With r2SCAN meta-GGA, we obtain for YInSc2Te2 [P4mm] a volume of 26.5 Å³ per atom.
With AM05, we obtain for MgZn2O3 [I-4m2] (at 2 GPa) a volume of 11.8 Å³ per atom.
With HSE06 hybrid DFT, we obtain for MoAs [P-6m2] a volume of 15.8 Å³ per atom.
Calculations on L12 CrNi3 [Pm-3m] with HSE06 hybrid DFT (remark: doubtful) yield a volume of 11.5 Å³ per atom.
Calculations on 2H-ScCuO2 (at 2.5 GPa) with DFT-LDA yield a volume of 12.0 Å³ per atom. In experiments on ScCuO2 (P63/mmc) at ambient pressure, the volume is 12.77 Å³/atom (50 K, diffraction).
With MACE-MPA-0 (machine-learned potential), we obtain for Ti4AlC2As [P-6m2] a volume of 13.5 Å³ per atom.
Calculations on MgCu2SiSe4 [Pmn2_1] with optB88-vdW yield a volume of 23.1 Å³ per atom. Measurements on it find a volume of 21.98 Å³/atom (293 K, diffraction).
With HSE06 hybrid DFT, we obtain for Ba2CuO3 [Immm] (-0.75% biaxial strain in the (001) plane) a volume of 16.8 Å³ per atom.
Calculations on NbRu3 [P6_3/mmc] with optB88-vdW yield a volume of 14.8 Å³ per atom.
With CHGNet 0.3.0 (machine-learned potential), we obtain for cubic CsCaBr3 a volume of 38.6 Å³ per atom.
With SevenNet-0 (machine-learned potential), we obtain for V2NiPt2Pd [Pmm2] (remark: doubtful: it relaxed to a cell whose proportions differ from the given one's by over 8%) a volume of 13.8 Å³ per atom.
With r2SCAN+D3(BJ), we obtain for P2Te2S [R-3m] a volume of 23.1 Å³ per atom.
Calculations on ZnSnSSe [R-3m] with DFT (PBEsol) yield a volume of 20.8 Å³ per atom.
With DFT (PBEsol), we obtain for Mg2Sc2Au3Zn [P-4m2] a volume of 17.8 Å³ per atom.
Calculations on Al4PAs3 [P-4m2] (+2% biaxial strain in the (001) plane) with PET-MAD-S 1.6+D3(BJ) (machine-learned potential) yield a volume of 22.4 Å³ per atom.
With DFT (PBEsol), we obtain for Mg3Zn2O5 [C2/m] (+0.75% biaxial strain in the (010) plane) a volume of 9.6 Å³ per atom.
Calculations on FrRbK2OI2 [I4mm] with r2SCAN meta-GGA yield a volume of 39.8 Å³ per atom.
Calculations on Sn2GeSi [Fmm2] (-1.5% biaxial strain in the (100) plane) with GFN1-xTB (tight binding) (remark: doubtful: it relaxed to a cell whose proportions differ from the given one's by over 8%) yield a volume of 27.8 Å³ per atom.
Calculations on V2Ag3Zn [P4/mmm] with r2SCAN meta-GGA (remark: not the ground state; doubtful) yield a volume of 15.3 Å³ per atom.
Calculations on Hg2STe [P-4m2] with HSE06 hybrid DFT yield a volume of 30.6 Å³ per atom.
With DFT (PBEsol), we obtain for BaO [P6_3mc] a volume of 23.7 Å³ per atom.
Calculations on Zn2SeTe [P3m1] with DFT-LDA yield a volume of 24.6 Å³ per atom.
Calculations on Te2O2I7Br [P1] with r2SCAN+rVV10 yield a volume of 37.5 Å³ per atom.
With rVV10, we obtain for W3Se2Te4 [P-6m2] (-1.6% uniaxial strain along [0001]) a volume of 25.1 Å³ per atom.
Calculations on Ag2CuAsTe4 [I-4] (+2% biaxial strain in the (110) plane) with PET-OMAD-S (machine-learned potential) yield a volume of 29.5 Å³ per atom.
Calculations on TaVSi2Sb2 [P4mm] with BEEF-vdW yield a volume of 17.5 Å³ per atom.
With HISS, we obtain for MgHg2ZnS4 [R3m] a volume of 23.2 Å³ per atom.
With DFT (PBEsol), we obtain for Na2PbBr4 [Cmmm] a volume of 31.0 Å³ per atom.
Calculations on AgZr3 [P-6m2] with WC yield a volume of 21.1 Å³ per atom. In experiments on AgZr3 (P4/mmm), the volume is 20.78 Å³/atom (diffraction).
Calculations on K3LuV2O8 [P-3m1] with r2SCAN meta-GGA yield a volume of 15.9 Å³ per atom. In the lab, K3LuV2O8 (P-3m1) shows a volume of 16.07 Å³/atom (293 K, diffraction).
Calculations on MgHgZn2Se4 [P-4m2] (-1.5% biaxial strain in the (001) plane) with WC yield a volume of 24.6 Å³ per atom.
Calculations on SnGe [P-6m2] (-2% uniaxial strain along [0001]) with DFT-LDA yield a volume of 27.8 Å³ per atom.